{"formula": "trigonal LiLuSTe", "sg": "P3m1, No. 156", "xc": "WC", "average volume per atom [Å³ per atom]": 25.0}
{"formula": "hexagonal LaCO3F", "sg": "P-62m, No. 189", "case": "+1.2% [0001]/[11-20] shear strain", "xc": "r²SCAN", "ΔE vs. the undeformed cell [meV/atom]": 0.209, "shear stress σ_s [GPa]": 0.449}
{"formula": "orthorhombic Ag5Li", "sg": "Pmmm, No. 47", "case": "at the lattice parameters of Ag5Cu", "xc": "HSE", "theoretical band gap [eV]": 0.00}
{"formula": "hexagonal Cd3SeTe2", "sg": "P63mc, No. 186", "xc": "r2SCAN+D4", "average volume per atom [Å³ per atom]": 32.8}
{"formula": "Pt4Pd4MgCd", "sg": "C2/m", "xc": "HSE", "average volume per atom [Å³ per atom]": 15.5}
{"formula": "SrLiSF", "sg": "P4/nmm", "xc": "r2SCAN+SOC", "remark": "doubtful", "hole eff. mass (directional harmonic avg.) [m_e]": 1.082}
{"formula": "rhombohedral RbAlC2O6", "sg": "R-3, No. 148", "xc": "GGA-PBEsol", "stiffness matrix element C33 [GPa]": 64.19, "stiffness matrix element C44 [GPa]": 19.24, "Poisson's ratio from the Hill-averaged bulk and shear moduli": 0.271, "longitudinal wave velocity of the polycrystalline aggregate [km/s]": 5.925, "polycrystalline shear wave velocity [km/s]": 3.321, "Θ_D (elastic) [K]": 478.7}
{"formula": "Rb2InLuS4", "sg": "P2/m", "xc": "SevenNet-l3i5 (machine-learned potential)", "B_0 [GPa]": 43}
{"formula": "orthorhombic TaSi", "sg": "Pnma, No. 62", "xc": "GGA-PBEsol", "lowest q = 0 optical phonon frequency ν_opt (minus sign if imaginary) [1/cm]": 99.55}
{"formula": "Cd4HgSTe4", "sg": "R3m", "xc": "LDA", "E_f [eV/atom]": -0.35}
{"formula": "trigonal ordered Na0.5Li0.5BeSb", "sg": "P-3m1, No. 164", "xc": "GGA-PBEsol", "Θ_D (elastic) [K]": 298.5}
{"formula": "monoclinic SrSnNb2O8", "sg": "C2/m, No. 12", "xc": "LDA", "remark": "doubtful", "electron effective mass m* [m_e]": 1.06}
{"formula": "orthorhombic TaAl2W6Ti3", "sg": "Imm2, No. 44", "xc": "GGA-PBEsol", "longitudinal wave velocity of the polycrystalline aggregate [km/s]": 4.818, "polycrystalline shear wave velocity [km/s]": 2.403, "Θ_D (elastic) [K]": 320.5}
{"formula": "hexagonal ReSTe", "sg": "P-6m2, No. 187", "xc": "r2SCAN+rVV10", "stiffness matrix element C33 [GPa]": 50.15, "stiffness matrix element C44 [GPa]": 17.21, "Poisson's ratio from the Hill-averaged bulk and shear moduli": 0.341}
{"formula": "orthorhombic Ti6Nb3NiPd2", "sg": "Cmmm, No. 65", "xc": "GGA-PBEsol", "remark": "doubtful: it relaxed to a cell whose proportions differ from the given one's by over 8%", "theoretical band gap [eV]": 0.00}
{"formula": "trigonal ordered Ba0.5Sr0.5AgGa", "sg": "P-3m1, No. 164", "xc": "HSE", "lowest q = 0 optical phonon frequency ν_opt (minus sign if imaginary) [1/cm]": 57.24}
{"formula": "Sr2PbO4-type cadmium orthostannate", "xc": "GW (G0W0 from r2SCAN)", "theoretical band gap [eV]": 1.72}
{"formula": "rhombohedral PbZrO3", "sg": "R3m", "measured": "PbZrO3 (Pbam): volume 14.27 Å³/atom (100 K, diffraction)", "xc": "rMS-RPBEl", "average volume per atom [Å³ per atom]": 15.1}
{"formula": "orthorhombic BaPdZn2Sn", "sg": "Imm2, No. 44", "case": "under an applied pressure of 2 GPa", "xc": "HSE", "remark": "without LO-TO splitting", "top zone-centre optical mode [1/cm]": 191}
{"formula": "tetragonal HfCu2Zn", "sg": "P4/mmm, No. 123", "case": "at the lattice parameters of HfIr2Zn", "xc": "OFR2", "theoretical band gap [eV]": 0.00}
{"formula": "spinel ZnGa2O4", "sg": "Fd-3m", "xc": "PBEsol+U", "theoretical band gap [eV]": 2.73}
{"formula": "In6AsSb5", "sg": "P3m1", "xc": "GGA-PBEsol", "average volume per atom [Å³ per atom]": 33.6}
{"formula": "hexagonal La2Ni2GeAs", "sg": "P-6m2, No. 187", "xc": "r²SCAN", "product of resistivity and electron mean free path along the c direction [10⁻¹⁶ Ω m²]": 152.4}
{"formula": "rhombohedral YIr2Zn", "sg": "R3m, No. 160", "xc": "WC", "DOS within ~0.2 eV of E_F [states/eV per atom]": 0.675, "mean carrier speed at the Fermi energy [10⁵ m/s]": 3.159}